First-principles data

In experiments on Ca2CdTeO6 (P21/c), the band gap is 3.9 eV (powder, diffuse reflectance).
Task: estimate the B1WC result for rhombohedral Ca2CdTeO6 (R3, no. 146).
Answer: calculated minimum vertical band gap 3.747 eV

Q: What does WC give for tetragonal Nb4Ru (I4/m, no. 87)?
A: The density of states N(E) averaged over approximately EF ± 0.2 eV is 0.682 states/eV per atom.

Task: estimate the PET-MAD-S 1.6 (machine-learned potential) result for monoclinic Sr2SnPbSi (Pm, no. 6).
Answer: formation energy from the elements -0.50 eV/atom

Q: What does HSE06 give for hexagonal SrCu2Al3 (P6/mmm, no. 191)?
A: The lowest zone-center optical phonon frequency (negative if imaginary) is 103.0 1/cm.

Task: estimate the HSE06 result for orthorhombic GaAl3N3P (Amm2, no. 38) (10 GPa).
Answer: calculated minimum vertical band gap 0.341 eV

Q: What does PBEsol give for cubic ScHfRh2 (Fm-3m, no. 225)?
A: The cell volume per atom is 16.6 A^3/atom.

Task: estimate the PBEsol result for trigonal TlCdRhI6 (P312, no. 149) (remark: without LO-TO splitting).
Answer: highest-frequency Γ mode without LO–TO splitting 206 1/cm

Q: What does PBEsol give for monoclinic Pb2SiGe2 (Cm, no. 8) (in the Sn2SiGe2 lattice)?
A: The average nearest-neighbor distance is 2.480 Å and the Pb-site bond length averaged over the 4 nearest neighbours is 2.768 Å.